Calculated properties

[MEAM (force field)] N1 Ti1, +2.25% biaxial strain parallel to (001): volume = 10 Å³/atom; vs experiment: unstrained N1 Ti1 (Fm-3m): volume 9.49 Å³/atom (diffraction)
[SevenNet-0+D3(BJ) (machine-learned potential)] Ga3 In3 S2 Se4 [Cm, #8], -2% [100] uniaxial strain: volume = 26 Å³/atom
[PET-OMat-S (machine-learned potential)] C1 Hf1 N2 Ti2 [Immm, #71], -1.6% biaxial strain parallel to (100): volume = 10 Å³/atom
[r2SCAN] 4H-Si [P63/mmc, #194]: volume = 20 Å³/atom; vs experiment: Si (Fd-3m): volume 20.02 Å³/atom (298 K, diffraction)
[EAM (force field)] ordered W0.5Mo0.5Al5 [P312, #149], at p = 8 GPa: volume = 16 Å³/atom
[PBEsol] C1 Hf6 N5 [P-3m1, #164], +0.5% [1-100] uniaxial strain: volume = 12 Å³/atom
[rev-vdW-DF2] Br4 Ge1 [P-43m, #215]: volume = 36 Å³/atom; vs experiment: Br4 Ge1 (P21/c): volume 34.68 Å³/atom (93 K, diffraction)
[Tersoff (force field)] ordered Si0.5Ge0.5 [Pmm2, #25]: volume = 21 Å³/atom
[PBE] Al1 Cl2 Nb1 P2 [P2/m, #10]: volume = 19 Å³/atom
[rev-vdW-DF2] Te1 Zn1: volume = 29 Å³/atom; vs experiment: volume 28.22 Å³/atom (diffraction)
[MACE-MPA-0 (machine-learned potential)] C1 Mn1 O1 Si1 [Cm, #8]: volume = 12 Å³/atom
[PBE] cubic perovskite SrTiO3: volume = 12 Å³/atom; vs experiment: volume 11.85 Å³/atom (diffraction)
[PET-OMAD-S (machine-learned potential)] rock-salt CsCl [Fm-3m], at 3 GPa: volume = 35 Å³/atom; vs experiment: CsCl (Fm-3m) at ambient pressure: volume 43.24 Å³/atom (diffraction)
[PBEsol] MnP-type NiSi: volume = 12 Å³/atom; vs experiment: volume 12.09 Å³/atom (diffraction)
[PBEsol] Bi1 Hf2 Na1 O6 [Fm-3m, #225]: volume = 13 Å³/atom
[PBEsol] Ge3 Ni3 Pt1 Si1 [Pm, #6], -1.6% biaxial strain parallel to (001): volume = 13 Å³/atom
[SevenNet-l3i5 (machine-learned potential)] ordered LiTa0.5Nb0.5O3 [C2, #5], -1% [001] uniaxial strain: volume = 13 Å³/atom
[LDA] CsCl-type LaHg [Pm-3m]: volume = 28 Å³/atom; vs experiment: volume 28.85 Å³/atom (diffraction)
[r2SCAN] TaNb3As2P2 [Pmm2], -1.2% biaxial strain in the (001) plane: volume = 16 Å³/atom
[PET-OMat-S (machine-learned potential)] Fe2 Hf1 O6 Pb1 [R32, #155] (remark: not the ground state): volume = 12 Å³/atom
[r2SCAN] HgZnTe2 [P3m1]: volume = 32 Å³/atom
[r2SCAN] Ta1 W1 [P2/m, #10]: volume = 17 Å³/atom
[PET-OMat-S (machine-learned potential)] Hf2 Nb1 O8 V1 [Cmm2, #35]: volume = 12 Å³/atom
[PBEsol] CuPt-ordered InGaAs2 [R3m]: volume = 26 Å³/atom
[PET-OMat-S (machine-learned potential)] Co1 Cu2 [Fm-3m, #225]: volume = 14 Å³/atom
[RPBE] Mo2 P4 Ta1 W1 [Pmm2, #25], +1.6% biaxial strain parallel to (001): volume = 15 Å³/atom
[PBEsol] KHgSb [P63/mmc]: volume = 34 Å³/atom
[PBE] Cl3 Y2 [C2/m, #12], +3.6% biaxial strain parallel to (001): volume = 29 Å³/atom
[EAM (force field)] Ag: volume = 17 Å³/atom; vs experiment: volume 17.06 Å³/atom (diffraction)
[PBEsol] C1 Ta1 [F-43m, #216]: volume = 14 Å³/atom; vs experiment: C1 Ta1 (Fm-3m): volume 11.04 Å³/atom (diffraction)
[PBE] B6 Ni3 Tb2 [Cmmm, #65]: volume = 11 Å³/atom
[MACE-MPA-0 (machine-learned potential)] Ag1 S2 Ti1 [C2/m, #12]: volume = 19 Å³/atom